Benchmark for skutterudite IrP3 (Im-3)

Density. Calculations give 7.28 g/cm³ with r2SCAN. In the lab it is 7.36 g/cm³ (skutterudite, 298 K, X-ray density).

Lattice constant a. Calculations give 8.043 Å with r2SCAN. Experiment gives 8.015 Å.